Calculated properties

crystal, space group, case, functional, remark, result, measured
TbCo4Al8, I4/mmm, -, PBE, -, volume 14.3 Å³/atom, -
ZnBeTe2, P3m1, -, AM05, -, hole mass (harmonic mean over directions) 0.305 m_e, -
Sn2TiSe6, -, sheet, PBEsol, -, theoretical band gap 0.00 eV, -
Fe2CoO4, Fd-3m, -, rigid-ion Morse (force field), -, volume 10.3 Å³/atom, -
SrCaTi2O6, P4/mmm, -, PBE, doubtful, hole mass (harmonic mean over directions) 1.135 m_e, -
SnPbO3, Amm2, -, CHGNet 0.3.0 (machine-learned potential), -, volume 14.4 Å³/atom, SnPbO3 (Fd-3m): volume 15.39 Å³/atom (diffraction)
In3GaSe2S2, P3m1, -2% biaxial strain in the (0001) plane, PBEsol+D3(BJ), -, hole mass (harmonic mean over directions) 0.242 m_e, -
SnGe2, C2/m, +3% isotropic strain within the (001) plane, PBEsol, -, longest distance from Sn to its first shell of neighbours 2.868 Å; strain normal to the (001) plane -2.138 %, -
Pb3C2Ge, P3m1, -, PET-OMAD-S (machine-learned potential), -, lowest optical phonon at the zone centre (negative if imaginary) 30.31 cm⁻¹, -
InTlPAs, Pmm2, -, PBE, doubtful, shear modulus (Hill average) 23.76 GPa; Young's modulus (Hill average) 60.99 GPa; Poisson's ratio (Hill average) 0.283; longitudinal speed of sound in a polycrystal 3.603 km/s; transverse speed of sound in a polycrystal 1.981 km/s; elastic Debye temperature 213.6 K, -
CsCl-type ZrCu, -, "ε_[110] = -1%, uniaxial", r2SCAN, -, density 7.464 g/cm³; mean distance to the nearest neighbour 2.812 Å; shortest distance from Zr to its first shell of neighbours 2.812 Å; longest distance from Zr to its first shell of neighbours 2.824 Å; mean transverse strain 0.432 %, "unstrained ZrCu (amorphous, metallic glass): density 7.33 g/cm³"
Ti2SrPbO6, Fm-3m, -, PBEsol, -, bulk modulus 188 GPa, -
CuTi, P-6m2, -, LDA, -, formation energy 0.08 eV/atom, "CuTi (P4/nmm): formation enthalpy -22.2 kJ/mol (powder, calorimetry)"
CsAsBr4, Cmmm, -, r2SCAN, -, density 3.585 g/cm³; mean distance to the nearest neighbour 2.790 Å; lattice constant a 10.88 Å; lattice constant b 10.98 Å; lattice constant c 4.091 Å; mean distance from the Br site to its first shell of neighbours 2.684 Å, -
ordered Ta0.5Nb0.5N, P3m1, -, PET-OMat-S (machine-learned potential), -, volume 13.4 Å³/atom, -
ZnO, P4/mmm, -, LDA, -, volume 13.2 Å³/atom, "ZnO (P63mc): volume 11.90 Å³/atom (293 K, diffraction)"
ordered NiGe0.375Si0.625, Pm, -, PBE, doubtful: it includes the strain energy of another functional's geometry, formation energy -0.41 eV/atom, -
CdZn2O3, P3m1, -, MACE-MPA-0 (machine-learned potential), -, bulk modulus 110 GPa, -
ordered PbS0.5Se0.5, -, "sheet, biaxial strain ε_∥ = +0.5%", revPBE, -, "energy relative to the unstrained cell 0.457 meV/atom; mean in-plane stress, positive in tension 0.326 N/m", -
Ga4AlP5, I-4m2, -, HSEsol, -, theoretical band gap 2.22 eV, -
BaSb2O6, P-31m, -, HSE06@PBE, -, theoretical band gap 4.72 eV, -
W3NbS4Se4, Pm, "ε_[010] = +1.5%, uniaxial", r2SCAN+D3(BJ), -, lattice constant a 5.644 Å; lattice constant b 3.325 Å; lattice constant c 12.63 Å; density 7.627 g/cm³; mean distance to the nearest neighbour 2.449 Å; shortest distance from Nb to its first shell of neighbours 2.438 Å, -
GaSc2YN4, I4/mmm, in the YSc2InN4 lattice, SevenNet-l3i5 (machine-learned potential), -, elastic constant C44 108.1 GPa; Poisson's ratio (Hill average) 0.244; longitudinal speed of sound in a polycrystal 7.338 km/s; transverse speed of sound in a polycrystal 4.270 km/s; elastic Debye temperature 602.4 K, -
Mg2Zn3O5, Imm2, "-4.5% uniaxial strain along [100], other dimensions held", PBEsol, -, "energy relative to the unstrained cell 17.31 meV/atom; uniaxial stress, positive in tension -10.26 GPa", -
CuNi, Fdd2, -, LDA, doubtful, density of states within about 0.4 eV of the Fermi level 1.010 states/eV per atom; spin polarisation near the Fermi level -10.55 %, -
Au2BaSe2, I4/mmm, -, LDA, -, elastic constant C44 16.25 GPa; Poisson's ratio (Hill average) 0.374; longitudinal speed of sound in a polycrystal 3.280 km/s; transverse speed of sound in a polycrystal 1.472 km/s; elastic Debye temperature 173.3 K, -
gamma'-MoC, -, -, PBE, doubtful: it includes the strain energy of another functional's geometry, formation energy -0.09 eV/atom, "MoC (phase not stated): formation enthalpy -8.368 kJ/mol, or -0.04336 eV/atom (298 K)"
SnCdO2, P4mm, at 4.5 GPa, PBE+D3(BJ), -, volume 15.2 Å³/atom, -
NbWSe2Te2, P-6m2, -, r2SCAN+D3(BJ), -, density 8.093 g/cm³; mean distance to the nearest neighbour 2.666 Å; lattice constant a 3.451 Å; lattice constant c 13.73 Å; mean distance from the Nb site to its 6 nearest neighbours 2.769 Å, -
Y2SnSiO7, Cm, -, r2SCAN, -, density 4.602 g/cm³; mean distance to the nearest neighbour 1.844 Å; lattice constant a 6.787 Å; lattice constant b 9.254 Å; lattice constant c 5.108 Å; β of the conventional cell 100.8 °, -
SrKCO3F, P-6m2, -, PBE, -, theoretical band gap 4.10 eV, "optical gap 6.36 eV (single crystal, UV transmission cut-off wavelength)"
GeSi2O6, C222, -, rigid-ion Morse (force field), -, volume 14.9 Å³/atom, -